First-principles data

| crystal | symmetry | system | method | remark | result | lab value |
|---|---|---|---|---|---|---|
| La2Al2PbGe3 | P3m1 | - | DFT-r2SCAN | - | longitudinal sound velocity vl (polycrystalline) 3.674 km s⁻¹; shear sound speed (polycrystalline) 1.682 km s⁻¹; θD^el 192.7 K | - |
| chalcopyrite copper gallium telluride | - | Ru replacing Ga (Ru_Ga), 1 in 10 | DFT-PBEsol | doubtful: the moment doesn't fit the electron count, so bands are partly filled on this k-mesh | calculated HOMO-LUMO gap 0.000 eV | - |
| Cd3HgZn4Te8 | #160 | vanadium replacing Zn (site 2 of 4), 1 in 12 | BEEF-vdW | doubtful: it includes the strain energy of another functional's geometry | substitution energy E_sub 1.29 eV | - |
| Cr8Ru(110) surface | #139 | 18.1 Å film | DFT-r2SCAN | - | D(E) averaged from about 0.2 eV below to about 0.2 eV above EF 0.983 states/eV per atom | - |
| RhCo8S8 | #139 | Fe replacing Co (Fe_Co), 1 in 16 | DFT-r2SCAN | - | D(E) averaged from about 0.4 eV below to about 0.4 eV above EF 0.469 states/eV per atom | - |
| barium disilicide | #191 | - | DFT-r2SCAN | - | unit cell dimension a 4.111 Å; lattice parameter c 5.127 Å | a = 4.39, c = 4.83 Å (diffraction) |
| Ta3VN4 | #187 | - | DFT-PBEsol | - | formation energy per atom -1.30 eV/atom | - |
| MoCoGa | F-43m | - | SCAN+rVV10 | - | calculated HOMO-LUMO gap 0.145 eV | - |
| β-KP2SbSe6 | - | neutral Se-on-Sb antisite (Se_Sb), 40-atom cell, from the pure elements | DFT-PBEsol | - | formation enthalpy 1.84 eV | - |
| ordered Sn0.1Si0.9 | #82 | neutral Sn vacancy (V_Sn), 40-atom cell, Sn-rich | DFT (LDA) | doubtful: it includes the strain energy of another functional's geometry | formation enthalpy 3.91 eV | - |
| Mg2Zn4S5N | Pc | far pair | DFT-r2SCAN | - | defect pairing energy (negative when pairing is favourable) -0.258 eV | - |
| HfVGa | #139 | W replacing vanadium (W_V), 1 in 10 | DFT-r2SCAN | - | substitution energy E_sub 0.08 eV | - |